Simulation summary

We ran DD-r2SCANH on scandium aluminate perovskite and found that its calculated band-gap energy is 7.66 eV.

We ran GGA-PBE on Ba2 O1 Tl1 (Cmme) and found that its magnetic moment per atom is 0.00 μB per atom.

When Cd4 Pd2 Tb1 (Fmmm) is calculated with r²SCAN (remark: 4f moments left out), the magnetic moment per atom is 0.00 μB per atom.

We ran r²SCAN on tetragonal diiron arsenide (P4/nmm) and found that its maximum local magnetic moment is 2.91 μ_B and its magnetic polarization J is 0.98 T. Measurements on it find an ordered moment of 1.28 μB (Cu2Sb type, for Fe, site M(I)).

We ran r²SCAN on Ge1 Li2 Zn1 (F-43m) and found that its D_calc is 4.45 g/cm^3, its decomposition energy ΔEd (compound minus competing phases) is 25 meV atom⁻¹ and its cohesive energy is 2.49 eV per atom. In the lab, Ge1 Li2 Zn1 (low-temperature β, Li2ZnSi type, P-3m1) shows a density of 3.77 g/cm³ (X-ray density, X-ray diffraction).

When cubic copper(II) hexafluorozirconate is calculated with r²SCAN, the D_calc is 3.44 g/cm^3, the decomposition energy ΔEd (compound minus competing phases) is 52 meV atom⁻¹ and the cohesive energy is 5.02 eV per atom.

When Bi1 Br2 Eu1 O2 (P4mm) is calculated with the Hubbard-I limit (on PBEsol, with multiplets scaled to measurement), the ECT (VB → 4f) is 2.5 eV and the valency of the lanthanide ion within Hubbard-I is 3.

We ran r²SCAN on Be2 Ni5 V1 (P4/mmm) and found that its maximum local magnetic moment is 0.81 μ_B, its magnetic polarization J is 0.15 T, its absolute spin polarisation at the Fermi level is 65 % and its energy by which FM order is favored over the best competing order is 2 meV per magnetic atom.

We ran HSE on Br1 Cl4 Cs1 Hg4 (C2/m) and found that its calculated Eg^dir is 3.46 eV.

We ran r2SCAN+U on Cr2 Mn1 O8 W1 (Imm2) and found that its maximum local magnetic moment is 2.57 μ_B, its magnetic polarization J is 0.00 T and its energy by which FM order is favored over the best competing order is -19 meV per magnetic atom.

We ran r2SCAN+U on Cs1 F6 Mo2 Rb1 (F-43m) and found that its D_calc is 4.52 g/cm^3 and its decomposition energy ΔEd (compound minus competing phases) is 265 meV atom⁻¹.

We ran GGA-PBE on CuF3 (R-3c) and found that its D_calc is 4.09 g/cm^3, its decomposition energy ΔEd (compound minus competing phases) is -86 meV atom⁻¹ and its cohesive energy is 3.10 eV per atom.

We ran r2SCAN+rVV10 on HgCdAsBr (P2/m) and found that its magnetic moment per atom is 0.00 μB per atom.

We ran r²SCAN on B2 Ba2 Ir3 (R-3m) (no spin) and found that its bulk elastic modulus is 134 GPa.

When F3 Fe1 Ni1 O1 (P-42_1m) is calculated with r2SCAN+U, the calculated band-gap energy is 2.53 eV.

When O17 Si5 Sr1 Yb4 (P2_1/m) is calculated with r²SCAN, the formation enthalpy is -3.29 eV per atom.

We ran r2SCAN+rVV10 on Ba1 Gd2 Te4 (Pnma) and found that its bulk elastic modulus is 42 GPa.

We ran r²SCAN on lanthanum vanadate (P6_222) and found that its calculated Eg^dir is 3.80 eV.

When Ba2 Co1 Mn1 O6 (C2/m) is calculated with r2SCAN+U, the magnetic moment per atom is 0.00 μB per atom.

We ran r2SCAN+U on Be3CoO4 (I-42m) and found that its mean atomic volume is 8.0 Å3/atom.

When Fe2 Ni1 Pd1 (P4/mmm) is calculated with r²SCAN, the D_calc is 9.22 g/cm^3, the decomposition energy ΔEd (compound minus competing phases) is 29 meV atom⁻¹, the cohesive energy is 4.61 eV per atom and the D(EF) is 0.61 per eV per atom.

When LiTbTe2 (P3m1) is calculated with GGA-PBE (remark: 4f moments left out), the magnetic moment per atom is 0.00 μB per atom.

We ran r2SCAN+rVV10 on LiEuGaF6 (P312) and found that its mean atomic volume is 13.1 Å3/atom.

We ran GGA-PBE on Gd3 In1 (Pm-3m) and found that its mean atomic volume is 29.4 Å3/atom.